Simulation summary

crystal; symmetry; case; theory; remark; result; experiment
tetragonal LuNbO₄; P-4m2; -; mBJ; -; harmonic mean of the directional hole effective masses 2.140 m_0; -
tetragonal Ta₂PbSiGe₄; P-42m; biaxial ε∥ = -2%, (001) plane; DFT-PBE; -; "a-axis lattice constant 5.873 Å; c 6.114 Å; density ρ 6.989 g/cm^3; mean NN distance 2.511 Å; shortest Pb nearest-neighbour distance 2.821 Å; longest Pb–neighbour distance in the first coordination sphere 2.821 Å"; -
monoclinic ordered Cd₀.₅Zn₀.₅MnS₂; Pm; -; DFT-PBE; not the ground state; net spin moment 1.25 μB per atom; -
rhombohedral MoRu₁₁; R32; uniaxially strained by -1% along [1-100]; DFT-PBE; -; atomic volume 13.8 A^3/atom; -
cubic Ba₃GeS₄; Pm-3m; -; DFT-PBEsol; -; compression modulus 49 GPa; -
Hf5C4N; R-3m; +3.6% biaxial strain in the (0001) plane; DFT (r2SCAN); -; "a-axis lattice constant 3.382 Å; c 39.22 Å; density ρ 12.24 g/cm^3; mean NN distance 2.317 Å; shortest N nearest-neighbour distance 2.373 Å; longest N–neighbour distance in the first coordination sphere 2.373 Å"; -
L12 Ni₃Pt; -; -; DFT-PBEsol; -; "DOS within ~0.2 eV of EF 1.624 states/eV per atom; Fermi-surface average of vF 2.568 10⁵ m/s; DOS spin polarization near EF -61.63 %; max. atomic spin moment ms 0.706 Bohr magnetons"; -
GaBAs2; P-4m2; on the lattice of GaBP2; DFT (r2SCAN); -; "mean NN distance 2.115 Å; average distance from the As site to its 4 nearest neighbors 2.173 Å"; -
ZrNb5N6; P-6m2; -; DFT-PBEsol; -; DOS within ~0.4 eV of EF 0.253 states/eV per atom; -
trigonal ordered In₀.₇₅Ga₀.₂₅Se; P3m1; -; PET-MAD-S 1.6+D3(BJ) (machine-learned potential); -; atomic volume 28.1 A^3/atom; -
AlGaO3; R3c; +1.2% biaxial strain in the (0001) plane; DFT-PBE; -; effective mass of electrons 0.30 m_0; -
PbSc2HfO6; P4/mmm; -; DFT-PBEsol; -; atomic volume 12.5 A^3/atom; -
tetragonal LiBe₂Ge₂; P4/nmm; -; PET-OMAD-S (machine-learned potential); -; ΔHf -0.03 eV/atom; -
Ge4SSe3; Pm; -; rev-vdW-DF2; -; effective mass of electrons 0.24 m_0; -
tetragonal ordered Mg₀.₅Hg₀.₅S; P-4m2; at the lattice parameters of CdHgS₂; PET-OMat-S (machine-learned potential); -; compression modulus 39 GPa; -
rhombohedral ordered InGa₀.₅Al₀.₅O₃; R3; uniaxially strained by +0.75% along [0001]; DFT-PBE; -; average strain perpendicular to the loading direction -0.171 %; -
trigonal TiSe₂; P-3m1; at the lattice parameters of SnSe₂; PBE+D3(BJ); without LO-TO splitting; highest phonon wavenumber at q = 0 (without LO–TO splitting) 222 1/cm; -
monoclinic AlGaHfMoO₈; Cm; (010) plane strained biaxially by +2.4%, remaining dimensions unchanged; GLLB-SC; -; calculated minimum direct energy gap 3.479 eV; -
orthorhombic KNbO₃; Amm2; relaxed from orthorhombic Amm2; GW (G₀W₀@PBE); -; calculated band gap Eg 3.48 eV; -
trigonal SbBP₂; P-3m1; at the lattice parameters of AlBP₂; revTPSS; -; calculated band gap Eg 0.00 eV; -
cubic Ba₂LiOsO₆; Fm-3m; biaxial ε∥ = +1.5%, (111) plane; DFT-PBE; -; atomic volume 14.1 A^3/atom; unstrained Ba2LiOsO6 (Fm-3m): volume = 13.31 Å³/atom (diffraction)
tetragonal NaHg₄As₃; P4/mmm; -; DFT-PBEsol; doubtful: it relaxed to a cell whose proportions differ from the given one's by over 8%; atomic volume 21.3 A^3/atom; -
rhombohedral Eu₂Hg₆Zn₃; R-3c; -; PBE+U; -; ΔHf -0.26 eV/atom; -
rhombohedral NaBiO₃; R3c; -; hybrid DFT (HSE06); -; calculated minimum direct energy gap 1.383 eV; -
Ca2ZnN2; I4/mmm; +2.4% biaxial strain in the (001) plane; LDA (VWN); -; harmonic mean of the directional hole effective masses 0.716 m_0; -
KLi6BiO6; R-3m; +1.5% uniaxial strain along [1-100], other dimensions held; DFT-PBE; without LO-TO splitting; highest phonon wavenumber at q = 0 (without LO–TO splitting) 542 1/cm; -
monoclinic SnMoSe₄; P2/m; -; revTPSS; -; DOS within ~0.2 eV of EF 0.541 states/eV per atom; -
tetragonal Hf₄CAs₄; I4/mmm; -; DFT-PBEsol; -; atomic volume 25.2 A^3/atom; -
HfTiGe2Si2; F222; +0.8% biaxial strain in the (010) plane; DFT-PBE; -; atomic volume 16.4 A^3/atom; -
trigonal In₃PSb₂; P3m1; -; DFT-PBE; without LO-TO splitting; highest phonon wavenumber at q = 0 (without LO–TO splitting) 281 1/cm; -
monoclinic ZnV₂O₆; C2/m; biaxial ε∥ = +2.4%, (100) plane; SevenNet-0 (machine-learned potential); -; atomic volume 13.9 A^3/atom; unstrained ZnV2O6 (C2): volume = 11.07 Å³/atom (diffraction)
monoclinic ordered Sn₀.₂₅Si₀.₇₅O₂; C2/m; biaxial ε∥ = -3%, (010) plane; HSE06@PBE; -; calculated minimum direct energy gap 5.863 eV; -